[DFT-r2SCAN] CuSnBi in P6_3mc: density = 8.736 g cm⁻³, mean nearest-neighbor separation = 2.711 angstrom, cell length a = 4.341 angstrom, c-axis length = 9.113 angstrom, average Sn-site bond length (3 nearest neighbors) = 2.655 angstrom
[DFT-HSE06] OsGaOCl4 in C2/m (remark: doubtful: it includes the strain energy of another functional's geometry): formation energy from the elements = -0.64 eV per atom
[rVV10] TiMo3S4Te4 in P3m1 (remark: without LO-TO splitting): highest phonon wavenumber at q = 0 (without LO–TO splitting) = 401 cm^-1
[DFT-PBEsol] Hf2Al in I4/mcm: average volume per atom = 19.8 Å³/atom
[DFT-r2SCAN] orthorhombic barium fluoride in Pnma: average volume per atom = 17.8 Å³/atom [expt.: BaF2 (Fm-3m): volume = 19.86 Å³/atom (diffraction)]
[DFT-r2SCAN] HgGa4Sb4Te in R3m, uniaxially strained by +1% along [11-20] (remark: doubtful: differences from other cells or methods may come from unequal k-meshes, smearings or other settings): lowest zone-centre optic mode frequency (negative when imaginary) = 20.88 cm^-1
[AM05] Hf6Nb2VIn3 in Cmmm (remark: doubtful): largest local spin magnetic moment μ_spin = 0.804 μ_B
[rev-vdW-DF2] SrAuSi in P-6m2: average volume per atom = 24.4 Å³/atom
[DFT-r2SCAN] Pd2AgS3 in P-3m1: formation energy from the elements = -0.34 eV per atom
[HISS] In4Sb3P in Cm, uniaxially strained by +1% along [001]: computed lowest direct bandgap = 0.336 eV, strain energy = 0.928 meV atom⁻¹, σ_uniaxial (tensile > 0) = 0.857 GPa
[DFT-HSE06] HfTiS4 in C2/c (remark: doubtful: it includes the strain energy of another functional's geometry): formation energy from the elements = -1.57 eV per atom
[AM05] TiNb2Mo5 in I4/mmm: average volume per atom = 15.7 Å³/atom
[DFT-HSE06] NbReMo2Se8 in Pmm2, (010) in-plane biaxial strain of +1.5%: computed electronic band gap = 0.00 eV
[PET-MAD-S 1.6 (machine-learned potential)] InGa5P3Sb3 in P3m1: average volume per atom = 25.3 Å³/atom
[SevenNet-0 (machine-learned potential)] Ba2ZnGe in Fm-3m: incompressibility = 20 GPa
[PBEsol+U] SrGeV2O8 in C2/m: computed lowest direct bandgap = 3.522 eV
[PBEsol+U] YIr in P6_3/mmc: computed electronic band gap = 0.00 eV
[r2SCAN+D4] Al3P2As in I-4m2, (001) in-plane biaxial strain of +2%: average volume per atom = 21.5 Å³/atom
[PET-MAD-S 1.6 (machine-learned potential)] In2Ga2Sb3As in P3m1, (0001) in-plane biaxial strain of -3%: lowest zone-centre optic mode frequency (negative when imaginary) = 29.29 cm^-1
[r2SCAN50] CsLaS2 in R-3m: computed lowest direct bandgap = 5.976 eV
[DFT (LDA)] Rh4Ni in I4/m, pressure: 10 GPa: average volume per atom = 12.3 Å³/atom
[DFT-PBEsol] Cd5OS4 in I-4m2: directionally averaged hole effective mass (harmonic mean) = 0.244 m_0, G_VRH = 16.54 GPa, VRH-averaged elastic modulus E = 45.88 GPa, elastic stiffness c11 = 101.8 GPa, elastic stiffness c12 = 48.46 GPa
[mBJ] Zn3S2Se in R3m: computed electronic band gap = 3.09 eV
[N12] TaNb2Mo2Rh in I4mm: near-Fermi-level density of states (DOS, window half-width ≈ 0.4 eV) = 0.720 states/eV per atom
[DFT-PBEsol] La2AgZn3 in P-6m2 (remark: without LO-TO splitting): highest phonon wavenumber at q = 0 (without LO–TO splitting) = 169 cm^-1
[mBEEF] HfZr2SSe5 in P3m1: directionally averaged hole effective mass (harmonic mean) = 0.315 m_0
[HSE06+BSE] ScInGa2N4 in Cm, at the lattice parameters of ScInAl2N4: refractive index at λ = 589 nm from the Bethe–Salpeter equation = 2.889
[r2SCAN+D3(BJ)] Te2As2S in R-3m: lowest zone-centre optic mode frequency (negative when imaginary) = 47.66 cm^-1
[DFT-PBEsol] BaB2PbO6 in R-3 (remark: without LO-TO splitting): highest phonon wavenumber at q = 0 (without LO–TO splitting) = 1199 cm^-1
[DFT-PBEsol] Ca2HgZnS4 in R3m: directionally averaged hole effective mass (harmonic mean) = 0.374 m_0
[DFT-PBEsol] KAu3S2 in P-3m1: incompressibility = 16 GPa
[PET-OMAD-S (machine-learned potential)] Li2YSbSe4 in P2/m: θ_D from elastic constants = 265.1 K